ZrZnIn (space group P63/mmc) was studied in MS0, where its mean atomic volume equals 19.3 Å³ per atom.
α-perfluoromethane was studied in HSE06+D3 (remark: doubtful: the pseudopotential, basis or grid may have caused an error), where its mean atomic volume equals 13.4 Å³ per atom. Measurements on CF4 (C2/c) find a volume of 13.32 Å³/atom (diffraction).
Within DFT (r2SCAN), ScGaN₂ (space group C2/m) is found to have a mean atomic volume of 10.5 Å³ per atom.
Within rev-vdW-DF2, Cd₃Zn₂Se₃STe (space group Cm) (uniaxial strain ε = +2% along [010]) is found to have a mean atomic volume of 27.6 Å³ per atom.
Within MACE-MPA-0 (machine-learned potential), MoPt2Au2 (space group P-3m1) (+2% uniaxial strain along [1-100]) is found to have a mean atomic volume of 16.6 Å³ per atom.
Sn₂TeSe₅S (space group Cm) was studied in DFT-LDA, where its mean atomic volume equals 24.8 Å³ per atom.
Ag₂Au₂SnPbO₄ (space group C2) (under biaxial strain of +0.5% in the (001) plane) was studied in DFT (PBEsol), where its mean atomic volume equals 16.8 Å³ per atom.
LaCu2Ge2 (space group I4/mmm) was studied in rMS-RPBEl, where its mean atomic volume equals 18.0 Å³ per atom.
Te₃SeO₁₂ (space group P2) was studied in MACE-MPA-0 (machine-learned potential), where its mean atomic volume equals 13.1 Å³ per atom.
Lu2O2Te (space group P-3m1) (-0.5% biaxial strain in the (10-10) plane) was studied in DFT (PBEsol), where its mean atomic volume equals 17.3 Å³ per atom.
Within HSE12s, Nb₂Ge (space group P4/nmm) is found to have a mean atomic volume of 16.9 Å³ per atom.
Ag₂LaZn₃ (space group P6/mmm) was studied in DFT (r2SCAN), where its mean atomic volume equals 19.2 Å³ per atom.